Li7NaO4 (Cm, No. 8) by DFT-PBEsol -> calculated Eg 4.31 eV
6H-SiC (P63mc, No. 186) by PBE0@PBE -> calculated Eg 3.56 eV [experiment: band gap 3.03 eV (6H, 0 K, indirect)]
VMoSe3S (P3m1) by r²SCAN+rVV10 -> calculated Eg 0.00 eV
Nb2Ta8B5 (C2/m, No. 12) by DFT-PBE -> calculated Eg 0.00 eV
LuLaMgS4 (I4mm, No. 107) by r²SCAN+rVV10 -> calculated Eg 2.02 eV
Al2CuZr (P4/nmm, No. 129) by DFT-r2SCAN -> calculated Eg 0.00 eV
Co3NiSi8 (Cmmm), +2% uniaxial strain along [100] by LDA (VWN) -> calculated Eg 0.00 eV
Ti2ZrN2O (I4mm, No. 107) by LAK -> calculated Eg 0.00 eV
3R-WS2 (R3m, No. 160) by PBE0 -> calculated Eg 2.15 eV [experiment: optical gap 2.07 eV (3R)]
InScCs2F6 (Fm-3m, No. 225) by DFT-HSE06 -> calculated Eg 5.17 eV
W2MoS4Se2 (P3m1), -2% uniaxial strain along [0001] by GFN1-xTB (tight binding) -> calculated Eg 1.00 eV
SnPbSeTe (P4/mmm, No. 123), under 2 GPa pressure by DFT (LDA) -> calculated Eg 0.00 eV
cubic LaAlO3 (Pm-3m) by DFT-PBE -> calculated Eg 3.49 eV [experiment: LaAlO3 (amorphous): band gap 5.6 eV]
cubic TiBaO3 by PBE0 -> calculated Eg 3.98 eV [experiment: band gap 3.41 eV (thermal gap from high-temperature equilibrium conductivity (above 600 C), conductivity minimum vs PO2)]
SiPBr (Ima2, No. 46) by HSE06@PBE -> calculated Eg 1.63 eV
ScPb2NbO6 (Pmm2), -3% biaxial strain in the (010) plane by B3LYP -> calculated Eg 3.87 eV [experiment: unstrained ScPb2NbO6 (alloy, Pm-3m): band gap 3.2 eV (optical absorption edge)]
Zn2HgCdS4 (P3m1, No. 156) by DFT-HSE06 -> calculated Eg 1.69 eV
SiO2 (Fd-3m, No. 227), biaxial ε∥ = +1%, (111) plane by PBE+D3(BJ) -> calculated Eg 6.27 eV [experiment: unstrained SiO2 (quartz, P3121): band gap 9.0 eV (approximate)]
Al2In (I4/mmm, No. 139), under 8 GPa pressure by r²SCAN+rVV10 -> calculated Eg 0.00 eV
Sn2GeSiO8 (Pmmm, No. 47), [010]–[100] shear strain: +3% by PBE0 -> calculated Eg 3.69 eV
Al2Mo4CO (P-3m1, No. 164) by SCAN -> calculated Eg 0.00 eV
tausonite (TiSrO3) by GW (G0W0 from LDA) -> calculated Eg 3.39 eV [experiment: band gap 3.3 eV (perovskite)]
CrMoSb4 (P2, No. 3), under biaxial strain of -3% in the (010) plane, other dimensions fixed by DFT-PBE -> calculated Eg 0.00 eV
HgZnTe2 (P3m1), +0.5% uniaxial strain along [0001] by DFT-PBEsol -> calculated Eg 0.00 eV
CdCl2 (R-3m, No. 166), under biaxial strain of +2% in the (0001) plane, other dimensions fixed by HSE06@PBE -> calculated Eg 4.61 eV [experiment: unstrained CdCl2 (R-3m): band gap 6.4 eV (single crystal, near-normal-incidence reflectance)]
PbRbI2Br (P4/mmm, No. 123), under 1 GPa pressure by optB88-vdW -> calculated Eg 1.14 eV
Hf3S4Se2, sheet, -0.75% biaxial strain in its plane by DFT-PBEsol -> calculated Eg 0.82 eV
TiHfO4 (Cm, No. 8) by PW91 -> calculated Eg 3.08 eV [experiment: TiHfO4 (orthorhombic, Pbcn): optical gap 3.42 eV (film, annealed, indirect allowed transition, XPS Hf:Ti 0.38:0.62, optical absorption)]
BiSbTe2 (P3m1, No. 156), uniaxial strain ∥ [1-100]: +2.4%, transverse dimensions constant by DFT (LDA) -> calculated Eg 0.00 eV
T1-phase NbNaO3, biaxial ε∥ = -4.5%, (001) plane by HSE06@PBE -> calculated Eg 3.66 eV [experiment: unstrained NbNaO3 (perovskite, Pbcm): band gap 3.3 eV]
marcasite-type FeSe2, ε_[010] = +1.2%, uniaxial by GW (G0W0 from PBE) (remark: doubtful: the k-points may have missed a band edge, or a crossing of bands) -> calculated Eg 0.55 eV [experiment: unstrained FeSe2 (Pnnm): band gap 0.9 eV]
Zn3CdTe4 (R3m, No. 160) by TPSS -> calculated Eg 0.96 eV